First-principles data

Calculations on PdPtBr₄ [R3̄, #148] with r2SCAN+rVV10 yield a calculated E_gap of 0.98 eV.
With hybrid DFT (HSE06), we obtain for scheelite-type CsReO₄ a calculated E_gap of 5.96 eV.
With hybrid DFT (HSE06), we obtain for MgBe₂F₆ [C2, #5] a calculated E_gap of 9.36 eV.
Calculations on Cd3As2 [Pn-3m] with r2SCAN+rVV10 yield a calculated E_gap of 0.00 eV. In the lab, Cd3As2 (I41/acd) shows an optical gap of 0.08 eV (5 K, infrared reflectivity).
Calculations on SrPt₂Hg₂ [I4/mmm, #139] with DFT (PBE) yield a calculated E_gap of 0.00 eV.
With r2SCAN+U, we obtain for FeCr(BO3)2 [R-3] a calculated E_gap of 1.81 eV.
With DFT (PBE), we obtain for BaLa3O4N [Cmc21] a calculated E_gap of 1.45 eV.
Calculations on LiCu₂Ge [Fm3̄m, #225] with DFT (r2SCAN) yield a calculated E_gap of 0.00 eV.
Calculations on Cs₃LuCl₆ [Fm3̄m, #225] with r2SCAN0 yield a calculated E_gap of 7.23 eV.
Calculations on Tl2PdCl4 [P4/mmm] with DD-r2SCANH with spin-orbit coupling yield a calculated E_gap of 2.82 eV.
With DFT (PBE), we obtain for Sc₃BSb [Pm3̄m, #221] a calculated E_gap of 0.00 eV.
With DFT (r2SCAN), we obtain for CuHS [P2₁3, #198] a calculated E_gap of 2.14 eV.
Calculations on bismoclite (BiOCl) with hybrid DFT (HSE06) yield a calculated E_gap of 3.58 eV. In the lab, it shows a band gap of 3.2 eV (indirect).
With r2SCAN+D4, we obtain for Rh₂HfS₆ [P3̄1m, #162] a calculated E_gap of 0.00 eV.
With hybrid DFT (HSE06), we obtain for Ra₂SnO₄ [I4/mmm, #139] a calculated E_gap of 3.89 eV.
Calculations on BP2 [Cmc21] with hybrid DFT (HSE06) yield a calculated E_gap of 0.82 eV.
Calculations on Tl₂InGaTe₄ [I4̄2m, #121] with r2SCAN+rVV10 yield a calculated E_gap of 0.69 eV. As measured, Tl2InGaTe4 (alloy, I4/mcm) has a band gap of 0.88 eV (photocurrent spectrum).
With DD-RSH-CAM with spin-orbit coupling, we obtain for SrAgP [P6₃/mmc, #194] a calculated E_gap of 0.82 eV.
With r2SCAN+rVV10, we obtain for BaIn2SiS6 [Cc] a calculated E_gap of 2.95 eV.
With DD-r2SCANH with spin-orbit coupling, we obtain for Cs2RbCl3 [P-3m1] a calculated E_gap of 8.51 eV.
With hybrid DFT (HSE06), we obtain for Ba3TeO6 [Fm-3m] a calculated E_gap of 5.35 eV.
Calculations on Sr₂BiTaO₆ [R3, #146] with DD-r2SCANH with spin-orbit coupling yield a calculated E_gap of 4.20 eV.
With DFT (PBE), we obtain for Ti₂VBN₂ [Cmcm, #63] (non-spin-polarized) a calculated E_gap of 0.00 eV.
With hybrid DFT (HSE06), we obtain for TeO₂ [P4̄2₁c, #114] a calculated E_gap of 4.67 eV. When TeO2 (P41212) is measured, the band gap is 3.58 eV (powder, 295 K, diffuse reflectance).